Calculations on zirconium nitride (Fm-3m, no. 225) (at the lattice parameters of TiN) with MACE-MPA-0 (machine-learned potential) (remark: without LO-TO splitting) yield a maximum zone-center phonon frequency (no LO-TO splitting) of 621 1/cm.

With PBE+D3(BJ), we obtain for ordered W0.75Mo0.25Se0.5Te1.5 (Pm, no. 6) (+1% (001) biaxial strain) a lattice parameter a of 6.307 Å, a b-axis lattice constant of 3.440 Å, a unit cell dimension c of 13.11 Å, a crystallographic density Dx of 9.174 g cm⁻³, an average nearest-neighbor distance of 2.648 Å and a shortest Te nearest-neighbour distance of 2.686 Å.

With SevenNet-0 (machine-learned potential), we obtain for PtNiSi2 (Pmn2_1, no. 31) (uniaxial strain ∥ [010]: -0.5%) an atomic volume of 13.8 Å³ per atom.

Calculations on Zn4GeBr4 (P-43m, no. 215) with PBE0 yield a computed VBM–CBM gap of 1.78 eV.

Calculations on HfTa2Nb4N7 (Cm, no. 8) (-0.5% (001) biaxial strain) with PBE yield a density of states within about 0.4 eV of the Fermi energy of 0.363 states/eV per atom, an energy relative to the unstrained structure of 0.943 meV/atom and a mean biaxial stress (tension positive) of -2.494 GPa.

Calculations on Sn4Si4C5Ge3 (P3m1, no. 156) (under biaxial strain of +2.25% in the (10-10) plane, other dimensions fixed) with rev-vdW-DF2 yield an average nearest-neighbor distance of 2.116 Å, a shortest Ge nearest-neighbour distance of 2.297 Å and a largest Ge–ligand distance in the first coordination shell of 2.766 Å.

With r²SCAN, we obtain for CaZn2Cu3 (Cmmm, no. 65) (uniaxial strain ∥ [100]: -1.5%) an energy relative to the unstrained structure of 1.044 meV/atom and a uniaxial stress σ (positive in tension) of -1.436 GPa.

With PET-OMAD-S (machine-learned potential), we obtain for InGa5AsSb5 (Cm, no. 8) a formation energy of -0.13 eV/atom.

Calculations on ordered Mg0.25Cd0.25Zn0.5O (P3m1, no. 156) (uniaxial strain ∥ [1-100]: -1%) with PBEsol yield a lattice parameter a of 3.291 Å, a unit cell dimension c of 21.74 Å, a crystallographic density Dx of 5.360 g cm⁻³, an average nearest-neighbor distance of 1.989 Å, a shortest Mg nearest-neighbour distance of 1.958 Å and a largest Mg–ligand distance in the first coordination shell of 1.993 Å.

With LDA, we obtain for Ge2CO2 (I-4m2) (+1% biaxial strain in the (001) plane) an atomic volume of 11.5 Å³ per atom.

Calculations on chlorine (Cmce, no. 64) (at 2 gigapascals) with PBE+D3(BJ) yield an atomic volume of 24.7 Å³ per atom. As measured, Cl (Cmce) at ambient pressure has a volume of 27.53 Å³/atom (22 K, diffraction).

With HSE06@PBE, we obtain for niobium pentoxide (Pbam, no. 55) a computed direct band gap of 4.527 eV. Experiment gives Nb2O5 (orthorhombic T-phase, Pbam) a band gap of 3.42 eV (powder, UV-vis spectroscopy).